SevenNet-0+D3(BJ) (machine-learned potential) run on orthorhombic ordered Hg0.25Mg0.75Se (Amm2) finished: volume = 26.7 Å³ per atom
PBEsol run on Ag2CdGeS2Se2 (Fmm2) finished: volume = 23.9 Å³ per atom
PBEsol run on orthorhombic TaW2MoP4 (Amm2) finished: volume = 14.5 Å³ per atom
r²SCAN+SOC run on Cu2AgZn (P4mm) finished: volume = 13.5 Å³ per atom
r²SCAN run on SrSi2-type BaSi2, (001) biaxial strain, ε = -2.4% finished: volume = 24.8 Å³ per atom; vs lab value: unstrained BaSi2 (P-3m1): volume = 25.20 Å³/atom (diffraction)
SG4 run on trigonal Y2CuAl3 (P3m1) finished: volume = 20.1 Å³ per atom
TM run on orthorhombic IrPdSi2 (Pmc2_1) finished: volume = 14.3 Å³ per atom
r²SCAN run on rhombohedral SrPdBi2O6 (R3) finished: volume = 15.0 Å³ per atom
PET-MAD-S 1.6 (machine-learned potential) run on cubic Cs2FeCdC6N6 (Fm-3m), at a pressure of 8 GPa finished: volume = 17.1 Å³ per atom
HSE06 run on rhombohedral ordered CdS0.375Se0.625 (R3m) finished: volume = 27.6 Å³ per atom
PBEsol run on rhombohedral K2InBiI6 (R-3) finished: volume = 45.4 Å³ per atom
HSE06 run on rhombohedral ordered In0.5Al0.5P (R3m) finished: volume = 23.0 Å³ per atom
PET-MAD-S 1.6 (machine-learned potential) run on orthorhombic WAu (Cmme) finished: volume = 16.7 Å³ per atom
r²SCAN run on rhombohedral SrAl2Sb2 (R-3m) finished: volume = 30.2 Å³ per atom
r²SCAN+rVV10 run on trigonal W2ZrMoS8 (P3m1) finished: volume = 19.1 Å³ per atom
PET-OMAD-S (machine-learned potential) run on AlIn5As6 (P-31m) finished: volume = 22.3 Å³ per atom
r²SCAN run on orthorhombic Al6PAs5 (C222) finished: volume = 22.5 Å³ per atom
r²SCAN run on orthorhombic ordered Rb0.5Na0.5Mg0.25Zn0.75As (Fmm2), at a pressure of 1.5 GPa finished: volume = 23.9 Å³ per atom
HSE12 run on Ca2PdNiZn (Imm2), at 10 GPa finished: volume = 18.2 Å³ per atom
PBEsol+D3 run on Cl3F (Cmc21), at 4 GPa finished: volume = 18.1 Å³ per atom
HSE06 run on orthorhombic CoNiAl2 (Pmc2_1) (remark: doubtful: it relaxed to a cell whose proportions differ from the given one's by over 8%) finished: volume = 11.7 Å³ per atom
PBEsol run on NbAs2 (C2/m), +3% biaxial strain in the (100) plane finished: volume = 18.5 Å³ per atom; vs lab value: unstrained NbAs2 (C2/m): volume = 18.01 Å³/atom (295 K, diffraction)
HISS run on LaPtGa3 (Fmm2) finished: volume = 20.0 Å³ per atom
LDA run on tetragonal ordered CsCaSb0.5As0.5 (P4mm) finished: volume = 37.1 Å³ per atom
LDA run on LaAlSeS (Pm), -0.8% biaxial strain in the (001) plane finished: volume = 22.3 Å³ per atom
PET-OMat-S+D3(BJ) (machine-learned potential) run on Cd2Mg2S3Se (R3m) finished: volume = 24.6 Å³ per atom
optPBE-vdW run on rhombohedral Co3Si2 (R-3m) finished: volume = 12.1 Å³ per atom
CAM-B3LYP run on NaAlNH (P63mc) finished: volume = 11.2 Å³ per atom
HSE06 run on tetragonal SrHgIn2Ge (I4mm), (110) biaxial strain, ε = -2.4% finished: volume = 26.3 Å³ per atom
SevenNet-l3i5 (machine-learned potential) run on cubic PdAu3N (Pm-3m) finished: volume = 15.6 Å³ per atom
r²SCAN+D4+SOC run on monoclinic LaGaZn (C2/m) finished: volume = 22.2 Å³ per atom
LDA run on orthorhombic ordered BiSBr0.5I0.25Cl0.25 (Fmm2) finished: volume = 29.8 Å³ per atom